compound; symmetry; system; functional; remark; result; experimental value
TaVO₅; P2/m, No. 10; 5 GPa; DFT (LDA); doubtful; me* 0.81 m_e; -
In₃GaAs₂Sb₂; R3m, No. 160; [11-20] axis strained uniaxially by +0.5%; PET-OMat-S (machine-learned potential); -; "E_strain 0.116 meV atom⁻¹; uniaxial stress (tension positive) 0.260 GPa"; -
MnFeP₂O₆; Cm, No. 8; at the lattice parameters of MnFeAs₂O₆; PBEsol+U; -; net magnetization 0.90 μB per atom; -
TiMoAl₆; P4/mmm, No. 123; -; DFT-PBEsol; -; "lattice parameter a 3.790 angstrom; lattice constant c 8.426 angstrom; density ρ 4.194 g/cm^3; mean nearest-neighbor separation 2.680 angstrom; distance from molybdenum to the closest atom in its first coordination shell 2.680 angstrom; distance from Mo to its farthest first-shell neighbor 2.841 angstrom"; -
SrAgOF; P4/nmm; -; DFT-PBE; -; softest optical mode frequency at q = 0 (negative if unstable) -169.5 cm^-1; -
WMoCo6; P-6m2; -; DFT-PBEsol; -; formation energy per atom -0.12 eV/atom; -
Pb₂HfTiO₆; R3m, No. 160; -; DFT-HSE06; -; calculated band gap 4.06 eV; -
Mn₄Zn₃Pd; Im-3m, No. 229; -; DFT-r2SCAN; -; "density of states within about 0.4 eV of the Fermi energy 0.463 states/eV per atom; maximum spin magnetic moment on a single atom 3.712 μ_B"; -
LuAg₂; I4/mmm, No. 139; -; PET-OMat-S (machine-learned potential); -; formation energy per atom -0.35 eV/atom; -
tungsten dinitride; P6₃/mmc, No. 194; -; DFT-PBEsol; -; volume 9.4 Å³ per atom; WN2 (R-3m): volume 13.18 Å³/atom (diffraction)
Ga₄SbP₃As₂; Cm, No. 8; -; GLLB-SC; -; calculated band gap 0.61 eV; -
In₂Ga₂AlN₅; Imm2, No. 44; -; DFT-PBEsol; -; directionally averaged hole effective mass (harmonic mean) 0.269 m_e; -
cubic barium titanium oxide; -; (001) plane strained biaxially by -0.75%; optB88-vdW; -; volume 13.0 Å³ per atom; unstrained BaTiO3 (Pm-3m): volume 13.61 Å³/atom (diffraction)
NbWO5; I4mm; at 3 GPa; DFT-PBEsol; -; volumetric change -2.114 %; -
ErCoAgB₂; I-4m2, No. 119; -; PET-OMat-S (machine-learned potential); -; formation energy per atom -0.09 eV/atom; -
LaSi2NbO8; I-4m2; +1.5% biaxial strain in the (001) plane; PBE0@PBE; -; calculated minimum direct band gap 5.049 eV; -
Ti₃Ru₂Al₃; Pmm2, No. 25; +1.6% [100] uniaxial strain, lateral dimensions fixed; DFT-PBEsol; -; "density of states within about 0.2 eV of the Fermi energy 0.857 states/eV per atom; spin polarization P close to the Fermi level -3.78 %; maximum spin magnetic moment on a single atom 0.208 μ_B"; -
SrAl₂TiO₆; Imm2, No. 44; (010) plane strained biaxially by -2%; DFT-PBE; -; volume 10.3 Å³ per atom; -
gamma′-Ni3Al; Pm-3m; -; RPBE; -; "density of states within about 0.2 eV of the Fermi energy 0.885 states/eV per atom; average Fermi velocity 2.369 10⁵ m/s; spin polarization P close to the Fermi level -50.40 %; maximum spin magnetic moment on a single atom 0.289 μ_B"; ordered moment 0.075 μB (cubic Cu3Au type (L1_2), for Ni, magnetisation)
TaCr₂; P6₃/mmc, No. 194; 15 GPa; SevenNet-l3i5 (machine-learned potential); without LO-TO splitting; highest-frequency Γ mode without LO–TO splitting 380 cm^-1; -
cubic lead zirconium oxide; -; 8 GPa; PET-OMat-S (machine-learned potential); -; softest optical mode frequency at q = 0 (negative if unstable) -133.7 cm^-1; -
dicobalt phosphide; Fm-3m, No. 225; -; PET-OMat-S (machine-learned potential); -; formation energy per atom -0.59 eV/atom; Co2P (Pnma): formation enthalpy -45 kcal/mol (298 K)
BaSr₂Sn₃O₉; P4/mmm, No. 123; (001) plane strained biaxially by +1.5%; DFT-PBE; -; calculated minimum direct band gap 1.363 eV; -
Au₃In₄Sn₂; P-3m1, No. 164; [0001] axis strained uniaxially by +2.25%; DFT-PBE; -; density of states within about 0.2 eV of the Fermi energy 0.381 states/eV per atom; -
LaLu₂AlO₆; P3m1, No. 156; -; MACE-MPA-0 (machine-learned potential); -; softest optical mode frequency at q = 0 (negative if unstable) -104.8 cm^-1; -
Ga₂ScBN₄; P3m1, No. 156; -; optB88-vdW; -; calculated band gap 2.00 eV; -
Mn₃PtNi₈; P4/mmm, No. 123; -; PET-OMat-S (machine-learned potential); -; volume 11.7 Å³ per atom; -
LaSnPd₂; P4/mmm, No. 123; -; PET-MAD-S 1.6 (machine-learned potential); -; formation energy per atom -0.70 eV/atom; -
tantalum(V) oxide; Cmmm, No. 65; (001) plane strained biaxially by +3%; DFT-PBE; -; "directionally averaged hole effective mass (harmonic mean) 2.294 m_e; E_strain 39.18 meV atom⁻¹; mean in-plane stress σ∥ (positive = tensile) 14.02 GPa"; -
stishovite (silicon dioxide); -; -; PET-OMat-S (machine-learned potential); -; "Hill shear modulus 196.2 GPa; Hill-averaged Young's modulus 472.3 GPa; elastic stiffness constant C11 372.4 GPa; elastic stiffness constant C12 166.2 GPa; elastic stiffness constant C13 178.7 GPa; elastic stiffness constant C33 687.7 GPa"; shear modulus 220 GPa (stishovite), Young's modulus 536.2 GPa (single crystal, Hill average of measured single-crystal constants), C11 453 GPa (stishovite (rutile structure), 298 K), C12 211 GPa (stishovite (rutile structure), 298 K), C13 203 GPa (stishovite (rutile structure), 298 K), C33 775 GPa (stishovite, Brillouin scattering)
HfMoCo2Si2; Pmc21; +0.75% biaxial strain in the (001) plane; DFT-PBE; -; "lattice parameter a 3.715 angstrom; b lattice parameter 7.101 angstrom; lattice constant c 6.179 angstrom; density ρ 9.138 g/cm^3; mean nearest-neighbor separation 2.396 angstrom; distance from silicon to the closest atom in its first coordination shell 2.255 angstrom"; -
Ni; Fm-3m; -; optB86b-vdW; -; compression modulus 210 GPa; bulk modulus 180 GPa (fcc, approximate value)